DFT results

HSE gives La6Sn2NO (Fm-3m) an electronic DOS in a window of about ±0.4 eV centered on the Fermi energy of 0.589 states/eV per atom.
Experimentally, LuVO4 (I41/amd) has an optical gap of 3.76 eV (at an unstated temperature, by optical absorption, on a single crystal). HSE gives the (101) surface of scheelite-type LuVO4 (I41/a) (13.5 Å film) a calculated band-gap energy of 4.52 eV.